Calculated properties

As measured, HfN (Fm-3m) has a volume of 11.53 Å³/atom (diffraction). Calculations on rock-salt HfN [Fm3̄m] with GGA-PBEsol yield a volume of 11.3 Å³/atom.
When TiN (Fm-3m) is measured, the volume is 9.49 Å³/atom (diffraction). Calculations on rock-salt TiN [Fm-3m] with vdW-DF-C09 yield a volume of 9.4 Å³/atom.
Calculations on Al₃Ag [Pm3̄m] with GGA-PBEsol yield a volume of 16.4 Å³/atom.
As measured, Li2S (Fm-3m) has a volume of 15.62 Å³/atom (diffraction). Calculations on antifluorite Li2S [Fm-3m] with PET-OMAD-S (machine-learned potential) yield a volume of 15.0 Å³/atom.